| formula | symmetry | system | method | remark | result | measured |
|---|---|---|---|---|---|---|
| AuCNS | Pnnm | - | M11-L | - | calculated band gap 1.59 eV | - |
| CuYOSe | P4/nmm | - | DFT (LDA) | - | calculated minimum vertical band gap 1.439 eV | optical gap 2.58 eV (polycrystal, bulk) |
| Ni2Cu2InSn | I4mm | - | DFT-HSE06 | - | average volume per atom 14.8 Å^3/atom | - |
| SnPt₂Mg | I4/mmm | - | r2SCAN+SOC | - | density of states N(E) averaged over approximately EF ± 0.2 eV 0.359 states/eV per atom; mean magnitude of the group velocity on the Fermi surface 9.267 10⁵ m/s | - |
| BiTeO | I4/mmm | - | DFT (LDA) | doubtful: it includes the strain energy of another functional's geometry | formation energy per atom -0.80 eV/atom | - |
| Cu₂HfSc | I4/mmm | - | PET-OMat-S (machine-learned potential) | - | average volume per atom 17.0 Å^3/atom | - |
| CuPd₂Sc | P4/mmm | - | DFT-HSE06 | - | formation energy per atom -0.85 eV/atom | - |
| scheelite VLuO₄ | - | - | PET-OMAD-S (machine-learned potential) | - | average volume per atom 11.3 Å^3/atom | VLuO4 (I41/amd): volume 12.80 Å³/atom (298 K, diffraction) |
| Ni₄Cr | I4/m | on the lattice of MoNi4 | DFT-r2SCAN | - | lowest Γ-point phonon frequency excluding acoustic modes (imaginary reported as negative) 179.1 1/cm | - |
| Na2ThBrCl5 | Cm | - | PET-OMat-S+D3(BJ) (machine-learned potential) | - | formation energy per atom -2.23 eV/atom | - |
| ReWS₃Te | P3m1 | +1.12% shear strain between [0001] and [1-100] | HISS | - | density of states N(E) averaged over approximately EF ± 0.2 eV 0.343 states/eV per atom | - |
| Ca₂CdSbBi | Cmc2₁ | - | DFT-r2SCAN | - | lowest Γ-point phonon frequency excluding acoustic modes (imaginary reported as negative) 41.30 1/cm; directionally averaged lattice thermal conductivity κL at 300 K 0.724 W/(m·K); κl,avg (300 K, no isotope scattering) 0.728 W/(m·K) | - |
| SnPbO₃ | R3̄ | at 6 GPa | DFT (LDA) | - | average volume per atom 14.3 Å^3/atom | SnPbO3 (Fd-3m) at ambient pressure: volume 15.39 Å³/atom (diffraction) |
| GaRu₂W | Fm3̄m | - | PET-OMAD-S (machine-learned potential) | doubtful: the cell is unstable against strain in DFT | elastic constant C11 259.1 GPa; elastic constant C12 266.6 GPa; elastic constant C44 115.5 GPa | - |
| PdSrSb | P6̄m2 | +1% uniaxial strain along [1-100] | DFT-PBEsol | - | density of states N(E) averaged over approximately EF ± 0.2 eV 0.511 states/eV per atom; mean magnitude of the group velocity on the Fermi surface 5.836 10⁵ m/s; energy relative to the unstrained structure 0.755 meV per atom; uniaxial stress σ (positive in tension) 0.932 GPa | - |
| PtPd₂Cs₂Se₄ | Fmmm | -0.75% biaxial strain in the (010) plane | DFT-PBEsol | doubtful | static εr 10.5 | - |